Simulation summary

DFT (r2SCAN) predicts that Zn₃Mg₂SeS₄ (Cmc2₁, No. 36) has a theoretical band gap of 3.01 eV. DD-r2SCANH with spin-orbit coupling predicts that ScYSe₃ (Pnma, No. 62) has a theoretical band gap of 2.19 eV. DFT (r2SCAN) predicts that AlNdSrO₄ (I4mm, No. 107) (remark: 4f levels left out) has a theoretical band gap of 3.76 eV. an optimally tuned hybrid gives pyrochlore neodymium stannate (remark: 4f levels left out) a theoretical band gap of 5.13 eV. Measurements on it find a band gap of 3.5 eV (pyrochlore). r2SCAN+rVV10 predicts that IrPSe₄ (P2/m, No. 10) has a theoretical band gap of 0.39 eV. hybrid DFT (HSE06) predicts that Y₂O₂Se (yttrium oxyselenide) (P3̄m1, No. 164) has a theoretical band gap of 3.18 eV. DD-r2SCANH with spin-orbit coupling gives orthorhombic bismuth metasilicate (Cmc2₁, No. 36) a theoretical band gap of 4.48 eV. r2SCAN+rVV10 predicts that Cd₂Rb₂Si₂O₇ (C2/c, No. 15) has a theoretical band gap of 3.04 eV. hybrid DFT (HSE06) gives BeGeN₂ (Pna2₁, No. 33) a theoretical band gap of 5.10 eV. In experiments on BeGeN2 (Pmc21), the band gap is 4.9 eV (powder, diffuse reflectance). DD-r2SCANH with spin-orbit coupling predicts that MgZn2O3 (Cmc21) has a theoretical band gap of 4.70 eV. Measurements on MgZn2O3 (alloy, P63mc) find a band gap of 3.99 eV (film, optical transmission). HSE06 with spin-orbit coupling predicts that TlGeF₃ (P1, No. 1) has a theoretical band gap of 3.88 eV. TASK predicts that Ta₄Ag₂O₁₁ (R3̄c, No. 167) has a theoretical band gap of 3.64 eV. Experimentally, it has a band gap of 3.9 eV (powder).